DFT results

When unstrained MgSe (zinc blende, F-43m) is measured, the band gap is 4.05 eV (300 K). MN15 predicts that wurtzite MgSe (space group P63mc) (-2.25% uniaxial strain along [11-20], other dimensions held) has a computed energy gap of 4.83 eV.
HSE06 predicts that Br4CsF2KV (space group #119) (constrained to the CsRbVF2Br4 lattice) has a computed energy gap of 2.58 eV.
rVV10 predicts that C10H6As4O4 (space group Fmmm) has a computed energy gap of 0.00 eV.
HSE06 predicts that V7Pd9 (space group I4/mmm) (on the lattice of Mn7Pd9) has a computed energy gap of 0.00 eV.
r2SCAN predicts that BaMn2Ge2 (space group I4/mmm) (+1% biaxial strain in the (001) plane) has a computed energy gap of 0.00 eV.
HSE06+D3(BJ) predicts that C12H4I4O2S4 (space group #2) (under 1.5 GPa pressure) has a computed energy gap of 0.00 eV.
r2SCAN gives GeRh4Sc2Sn (space group #129) a computed energy gap of 0.00 eV.
TM predicts that Fe3Ni6PdRh2 (space group #25) has a computed energy gap of 0.00 eV.
r2SCAN+rVV10 gives GeNi4Si (space group #31) a computed energy gap of 0.00 eV.
GFN1-xTB (tight binding) gives NbS7SeW3 (space group #156) (under 4 GPa pressure) a computed energy gap of 0.00 eV.
HSE06 gives SrBiSbB2O7 (space group R3) a computed energy gap of 3.63 eV.
PBEsol predicts that NbRu2V3 (space group #123) has a computed energy gap of 0.00 eV.
CAM-B3LYP predicts that AuCuI6Tl2 (space group #139) has a computed energy gap of 3.32 eV.
HSE06 predicts that CoPtRu2Si5 (space group #156) has a computed energy gap of 0.00 eV.
vdW-DF gives C22H16N2 (space group P21/c) a computed energy gap of 2.04 eV.
HSE06 gives KYbBr3 (space group Pm-3m) (remark: doubtful: two programs disagree under PBEsol; 4f levels left out) a computed energy gap of 5.07 eV.
HSE06 predicts that PbS8SrW2 (space group #82) has a computed energy gap of 1.87 eV.
In experiments on unstrained LiO (P63/mmc), the optical gap is 3.0 eV (powder, 295 K, UV/Vis diffuse reflectance). PBEsol gives hexagonal lithium peroxide (space group #194) (-4.5% (10-10) biaxial strain, out-of-plane dimension fixed) a computed energy gap of 2.25 eV.
HSE06 predicts that SrPbCu4O6 (space group C2/m) (-3% uniaxial strain along [100]) has a computed energy gap of 0.00 eV.
HSE06+D3(BJ) predicts that C4H6I2N2Zn (space group #63) (under 2 GPa pressure) has a computed energy gap of 4.85 eV.
r2SCAN predicts that C6H14S5 (space group C2) (at 3 GPa) has a computed energy gap of 3.83 eV.
LDA predicts that Cr4PdAlS8 (space group F-43m) (spins tetrahedral) has a computed energy gap of 0.00 eV.
Experiment gives Ag2BaSe4Sn (orthorhombic, I222) a band gap of 1.42 eV. HSE06 predicts that Ag2BaSe4Sn (space group #112) (remark: doubtful: the cell's symmetry or starting geometry may have kept it from a lower structure) has a computed energy gap of 0.00 eV.
When unstrained LaAlO3 (perovskite, R-3c) is measured, the band gap is 5.6 eV. HSE12s predicts that rhombohedral LAO ([0001], [11-20] shear strain component = +4.5%) has a computed energy gap of 5.03 eV.
MN12-SX gives AlGaS2 (space group #140) a computed energy gap of 1.22 eV.
Experiment gives In0.5Ga0.5N (alloy, wurtzite, P63mc) a band gap of 1.75 eV (film, 295 K, optical absorption). r2SCAN+D3(BJ) gives GaInN2 (space group P-3m1) a computed energy gap of 0.84 eV.
HSE06 predicts that AsGeHNa2 (space group #11) has a computed energy gap of 1.04 eV.
vdW-DF-cx predicts that Fe4Ir2GaSn (space group P-4m2) (on the lattice of Fe4Ir2GaGe) has a computed energy gap of 0.00 eV.
r2SCAN+D3(BJ) predicts that C3H3N7O3 (space group #2) (+1.6% (100) biaxial strain, out-of-plane dimension fixed) has a computed energy gap of 3.37 eV.
Measurements on unstrained PtS (tetragonal, B17, P42/mmc) find an optical gap of 0.8 eV (polycrystal). CAM-B3LYP predicts that platinum(II) sulfide (PtS) (space group #84) (+2% (100) biaxial strain, out-of-plane dimension fixed) has a computed energy gap of 3.97 eV.
mBEEF gives Mn2Rh3Sb (space group #164) ((0001)-plane biaxial strain: -1.5%) a computed energy gap of 0.00 eV.
evGW0@r2SCAN gives C6H3I2NSe3 (space group P-1) a computed energy gap of 1.80 eV.